Simulation summary

Within DFT-PBE, TlAuSnF6 (space group P3m1) is found to have a frequency of the lowest Γ-point optical mode (negative values denote imaginary frequencies) of -88.57 cm^-1, a mean high-frequency relative permittivity of 3.277 and a long-wavelength index of refraction (isotropic average) of 1.810. Within PBE+D3(BJ), Mo2Re2S7Se (space group P3m1) is found to have a ΔH_f of -0.68 eV atom⁻¹. VReS4 (space group P-3m1) (+1% (0001) biaxial strain) was studied in PBE+D3(BJ), where its magnetic moment per atom equals 0.10 μB per atom. In experiments on Fe (Im-3m) at ambient pressure, the saturation moment per atom is 2.22 μB (bulk). Within DFT-PBE, bcc Fe (under 4 GPa) is found to have a magnetic moment per atom of 2.21 μB per atom. TiSi2C3 (space group I-4m2) (+2% biaxial strain in the (001) plane) was studied in DFT-PBE, where its volume equals 11.7 A^3/atom. Within MACE-MPA-0 (machine-learned potential), Na2AlBZrO6 (space group R3m) is found to have a ΔH_f of -2.63 eV atom⁻¹. Within DFT-r2SCAN, a two-dimensional structure of TiTe2 is found to have a work function φ of 4.97 eV. ordered Sn0.25Ge0.125Si0.625 (space group P3m1) was studied in PET-OMat-S (machine-learned potential), where its volume equals 24.4 A^3/atom. Within MACE-MPA-0 (machine-learned potential), Fe5Rh4Co (space group P4/m) is found to have a volume of 13.3 A^3/atom. Within DFT-PBE, In2Ga2Sb3P (space group R3m) (+3% uniaxial strain along [11-20]) (remark: doubtful) is found to have an energy relative to the unstrained structure of 3.670 meV atom⁻¹. Within DFT-PBEsol, ordered Nb0.5Ta0.5N (space group P-6m2) (lattice parameters set to HfTaN2 values) is found to have a N(E) within ~0.2 eV of E_F of 0.206 states/eV per atom and an average Fermi velocity of 4.851 10⁵ m/s. Within PET-OMat-S (machine-learned potential), CuPdNiZn (space group F-43m) is found to have a ΔH_f of -0.22 eV atom⁻¹. Sr3Mo2O9 (space group R-3c) was studied in PET-MAD-S 1.6 (machine-learned potential), where its frequency of the lowest Γ-point optical mode (negative values denote imaginary frequencies) equals -94.65 cm^-1. A sheet of GaN was studied in DFT-PBE, where its EA equals 3.18 eV. AlGaCO (space group R3m) (at 20 GPa) was studied in HSE06+SOC (remark: doubtful: the gap is so narrow that the bands may be crossed or inverted), where its calculated minimum direct band gap equals 0.066 eV. Within PET-OMAD-S (machine-learned potential), Pb6S3SeTe2 (space group C2/m) (+0.5% (100) biaxial strain) is found to have a volume of 28.8 A^3/atom. MnVN2 (space group R-3m) was studied in DFT-PBEsol, where its N(E) within ~0.2 eV of E_F equals 0.720 states/eV per atom, its average Fermi velocity equals 3.552 10⁵ m/s, its near-E_F spin polarization equals 10.59 % and its maximum local spin moment equals 2.517 μB. As measured, LiNbO3 (rhombohedral, R3c) has a formation enthalpy of -1342 kJ/mol (powder, 298 K, oxide melt solution calorimetry with thermochemical cycle). LiNbO3 (space group R3) (R3 configuration, 43% heteroatomic pairs) was studied in DFT-PBEsol, where its ΔH_f equals -2.53 eV atom⁻¹. ordered Sn1.5Si0.5C (space group P3m1) was studied in rev-vdW-DF2, where its N(E) within ~0.2 eV of E_F equals 0.320 states/eV per atom. Within DFT-PBEsol, SnZrS2 (space group R-3m) (under 1 GPa) is found to have an a-axis lattice constant of 3.446 Å, a c of 24.61 Å, a ρ of 5.396 g/cm3, an average nearest-neighbour interatomic distance of 2.713 Å, a minimum first-shell coordination distance d_min of S of 2.551 Å and a longest S bond length in the first coordination shell of 2.551 Å. demicheleite-(I) (BiSI) (uniaxial strain ε = -4.5% along [100]) was studied in PET-OMAD-S+D3(BJ) (machine-learned potential) (remark: doubtful: it relaxed to a cell whose proportions differ from the given one's by over 8%), where its energy relative to the unstrained structure equals 8.196 meV atom⁻¹ and its tension-positive uniaxial stress equals -2.195 GPa. BaMoS3 (space group P63/mmc) (-0.8% biaxial strain in the (11-20) plane) was studied in DFT-PBEsol, where its strain perpendicular to the (11-20) plane equals 0.606 %. Fe3Co2Ni (space group P-3m1) (+0.75% biaxial strain in the (0001) plane) was studied in DFT-PBEsol, where its N(E) within ~0.2 eV of E_F equals 1.229 states/eV per atom, its near-E_F spin polarization equals -75.87 %, its maximum local spin moment equals 2.685 μB, its energy relative to the unstrained structure equals 1.552 meV atom⁻¹ and its average in-plane stress (tensile positive) equals 3.156 GPa. Within MACE-MPA-0 (machine-learned potential), Ru2SiO (space group P-6m2) is found to have a frequency of the lowest Γ-point optical mode (negative values denote imaginary frequencies) of -76.10 cm^-1. InGaMgO4 (space group R3m) (uniaxial strain ε = -0.5% along [0001]) was studied in PET-MAD-S 1.6 (machine-learned potential), where its volume equals 11.6 A^3/atom. Li2PtP2O7 (space group Imma) was studied in DFT-PBE, where its ΔH_f equals -1.95 eV atom⁻¹. Within MACE-MPA-0 (machine-learned potential), NaLiCu2Se2 (space group P4mm) (uniaxial strain ε = +3% along [001]) (remark: without LO-TO splitting) is found to have a maximum zone-center phonon frequency (no LO-TO splitting) of 229 cm^-1. Within DFT-PBEsol, IrRuNiAl3 (space group P3m1) is found to have a (ρλ)_c of 13.89 10⁻¹⁶ Ω m². PbFe2TiO6 (space group R3) was studied in PBE+U, where its maximum local spin moment equals 4.136 μB. Within DFT-PBEsol, CoNiCuAl3 (space group Cmcm) (under 3 GPa) is found to have a N(E) within ~0.4 eV of E_F of 0.478 states/eV per atom. Within SCAN, Ti4IrPd3 (space group P4/mmm) is found to have a N(E) within ~0.2 eV of E_F of 1.175 states/eV per atom. Within PET-OMat-S (machine-learned potential), ordered W0.5Mo0.5Al5 (space group P312) (uniaxial strain ε = -0.75% along [1-100]) is found to have an energy relative to the unstrained structure of 0.542 meV atom⁻¹ and a tension-positive uniaxial stress of -1.593 GPa.